First-principles data

Na2MnF5 in P4/mcc by r²SCAN+U → net magnetic moment 0.00 μB per atom
YIr in Fm-3m by DFT (r2SCAN) → density 10.34 g/cm³, cohesive energy 6.06 eV/atom, states at Fermi level 0.07 per eV per atom
Rb13O7 in Imm2 by DFT (r2SCAN) → density 3.81 g/cm³, energy above competing phases 36 meV/atom, cohesive energy 2.51 eV/atom, states at Fermi level 0.68 per eV per atom
YPt3Ga2 in P6mm by DFT (r2SCAN) → volume 17.7 Å³ per atom
ZrTiAl in P63/mmc by DFT (PBEsol) → formation energy -0.34 eV per atom
MgMnAl2O6 in R3 by r²SCAN+U → largest atomic moment 2.60 μB, lead of parallel spins over the best other order 3 meV per magnetic atom
ZnTe in P6422 by HSEsol → net magnetic moment 0.00 μB per atom
Mg4Mn5V6O24 in I-4, element: Mg by r²SCAN+U → mean binding energy of the Mg 6.66 eV per atom, mean voltage for removing all the Mg 3.33 V, swelling with the Mg, against the emptied crystal 19.6 %, energy above rivals with all the Mg removed 117 meV per atom, energy above rivals once emptied of Mg 117 meV per atom
ScWO4 in Cm by r²SCAN+U → volume 11.7 Å³ per atom
Be11C4N2 in P-4m2 by DFT (r2SCAN) → formation energy -0.50 eV per atom
HoYO3 in R32 by hybrid DFT (HSE06) (remark: 4f levels left out) → theoretical band gap 5.99 eV
tantalum disilicide in I4/mmm by DFT (r2SCAN) → bulk modulus 192 GPa [observed: TaSi2 (P6422): bulk modulus = 192.5 GPa (295 K, resonant ultrasound spectroscopy)]
NaBaBi in P-62m by mBJ → theoretical excess of the least direct gap over the band gap in mBJ 0.00 eV
NaAl2F7 in Imma by DFT (r2SCAN) → shear modulus 50.5 GPa, Young's modulus 123 GPa
Na2ZnCo2O5 in C2/m, compare: mixture by DFT (PBEsol) → band gap in PBEsol 0.81 eV
TlFeO2 in Ima2 by DFT (r2SCAN) → density 7.55 g/cm³, cohesive energy 4.46 eV/atom
CrF2 in P21/c by G0W0@HSE06 → least direct gap within one spin by G0W0 from HSE06 5.96 eV, splitting of the conduction edge between the spins by G0W0 from HSE06 0.24 eV, band gap by G0W0 from HSE06 5.72 eV, splitting of the valence edge between the spins by G0W0 from HSE06 5.28 eV
Na3AuPb4 in P-42m by r²SCAN+rVV10 → volume 34.4 Å³ per atom
ZnVO3 in Cmcm by PBE+U → density 3.79 g/cm³
vacancy-ordered double perovskite potassium hexachloropalladate in Fm-3m by r²SCAN+rVV10 → net magnetic moment 0.00 μB per atom
YScSb in P4/nmm by r²SCAN+rVV10 → volume 25.4 Å³ per atom
AcCuCl4 in I41/a by r²SCAN+rVV10 → density 4.74 g/cm³, energy above competing phases 52 meV/atom, cohesive energy 4.34 eV/atom
ScTiFe4 in P63mc by DFT (r2SCAN) → largest atomic moment 2.59 μB, magnetisation 0.96 T, size of the spin polarisation at Fermi level 10 %
tetragonal CsAuI3 perovskite by HSE06, on r²SCAN+rVV10's cells → HSE06 gap's slope with pressure -329.2 meV per GPa, slope of the HSE06 band gap with the logarithm of the volume 5.36 eV